Simulation summary

Nb4Co5Bi5 (space group I-4) / r2SCAN shifted to the HSE06 gap / ordinary refractive index at 589 nm: 6.49 / n (E ∥ c, λ = 589 nm): 6.64
AgCl6LiTe (space group P-31c) / r2SCAN+rVV10 / centroid of the occupied Cl 3p PDOS (E_VBM = 0): -2.64 eV
Co4Ge4Y3 (space group Immm) / r2SCAN / ρ × λ (worst axis): 35.6 ×10⁻¹⁶ Ω m² / current spin polarisation P: 20 %
Mg2NaO10V3 (space group P-1) / r2SCAN / electron effective mass: 45.00 m0
As4Ba2Ga2Sr (space group C2/m) / HSE06 / calculated smallest direct gap: 0.48 eV / calculated E_g (with SOC): 0.43 eV / calculated lowest direct energy gap with spin–orbit effects: 0.47 eV
C5H6ClN3O (space group Pnma) / r2SCAN+rVV10 / V/N: 10.3 Å³/atom; vs lab value: volume = 10.77 Å³/atom (293 K, diffraction)
In3LaPt2 (space group P6/mmm) / r2SCAN / imaginary part of the interband dielectric function at 0.5 eV: 42 / imaginary part of the interband dielectric function at 0.75 eV: 13 / imaginary part of the interband dielectric function at 1 eV: 16 / imaginary part of the interband dielectric function at 1.25 eV: 18 / imaginary part of the interband dielectric function at 1.5 eV: 14 / imaginary part of the interband dielectric function at 2 eV: 14
RhScZn11 (space group C2/m) / r2SCAN / mean Bader charge on scandium atoms: 1.57 e / mean Bader charge on rhodium atoms: -0.97 e / mean Bader charge on zinc atoms: -0.05 e